DFT results

monoclinic WTiRu2O8 in P2/m by GGA-PBE → volume 11 Å³/atom
Y4MgZnS8 in F-43m, +1.5% uniaxial strain along [111] by r²SCAN → volume 24 Å³/atom
orthorhombic CuTaS3 in Pnma by GGA-PBEsol → volume 19 Å³/atom; vs observed: volume = 19.80 Å³/atom (diffraction)
CdGeCO in R3m by SevenNet-0 (machine-learned potential) → volume 16 Å³/atom
monoclinic In3Ga2AlP6 in C2 by r2SCAN+D3(BJ) → volume 23 Å³/atom
ScInN2 in R-3m, -3% uniaxial strain along [0001] by GGA-PBE → volume 12 Å³/atom
rhombohedral ordered SnSe0.25Te0.75 in R-3m by GGA-PBEsol → volume 30 Å³/atom
NiAs-type RhBi in P63/mmc by PET-MAD-S 1.6 (machine-learned potential) → volume 21 Å³/atom; vs observed: volume = 20.55 Å³/atom (diffraction)
luzonite-type In3GaAs4 in P-43m by PW91 → volume 28 Å³/atom
Sb2SeTe2 in C2/m by PBE+D3(BJ) → volume 29 Å³/atom; vs observed: Sb2SeTe2 (R-3m): volume = 30.32 Å³/atom (302 K, diffraction)
Co2Al13Cd in Amm2, -0.5% biaxial strain in the (001) plane by GGA-PBE → volume 16 Å³/atom
T1-phase NaNbO3 in Cmcm by SevenNet-0 (machine-learned potential) → volume 12 Å³/atom; vs observed: NaNbO3 (Pbcm): volume = 11.88 Å³/atom (diffraction)
monoclinic Al2GeSiO7 in Cm by SevenNet-0 (machine-learned potential) → volume 11 Å³/atom
orthorhombic ordered Ge0.5Si0.5O2 in Cmmm by PET-OMat-S+D3(BJ) (machine-learned potential) → volume 9 Å³/atom
cubic LiPd2Sn in Fm-3m by BLYP → volume 17 Å³/atom; vs observed: volume = 15.36 Å³/atom (diffraction)
wolframite-type scandium tantalate by SevenNet-0+D3(BJ) (machine-learned potential) → volume 12 Å³/atom
cubic PbSnHfNbO6 in F-43m by MACE-MPA-0 (machine-learned potential) → volume 14 Å³/atom
trigonal SnZr2WSe8 in P3m1 by optB88-vdW → volume 25 Å³/atom
Na3NbO8 in I-42m by GGA-PBEsol → volume 12 Å³/atom
tetragonal Cu3Au5 in I4/mmm, ε_[110] = -1.6%, uniaxial by EAM (force field) → volume 15 Å³/atom
rhombohedral LuYAg6 in R-3m by SevenNet-l3i5 (machine-learned potential) → volume 21 Å³/atom
Nb2O5 in Pmm2 by GGA-PBE → volume 13 Å³/atom; vs observed: Nb2O5 (C2/c): volume = 11.91 Å³/atom (diffraction)
monoclinic CuScSi2O6 in C2/c by GGA-PBEsol → volume 14 Å³/atom
trigonal GaAlAsSb in P3m1, at p = 1 GPa by GGA-PBEsol → volume 25 Å³/atom
trigonal PbCd2ZnSe4 in P3m1, at p = 6 GPa by GGA-PBE → volume 27 Å³/atom
wurtzite GaP in P63mc by PBE+D3(BJ) → volume 20 Å³/atom; vs observed: GaP (F-43m): volume = 20.24 Å³/atom (diffraction)
HfC in P63mc by revPBE → volume 16 Å³/atom
monoclinic In2AlGaO6 in Cm by GGA-PBEsol → volume 11 Å³/atom
3R graphite (carbon), initial structure: R-3m, variant 2 by rev-vdW-DF2 → volume 9 Å³/atom; vs observed: volume = 8.74 Å³/atom (diffraction)
cubic Hf3GeO8 in P-43m by GGA-PBEsol → volume 11 Å³/atom
L12 Pt3Ga in Pm-3m by PBE+rVV10L → volume 15 Å³/atom; vs observed: Pt3Ga (P4/mbm): volume = 14.76 Å³/atom (diffraction)
orthorhombic SrCaTiSnO6 in Pmmm, at p = 10 GPa by rigid-ion Morse (force field) → volume 12 Å³/atom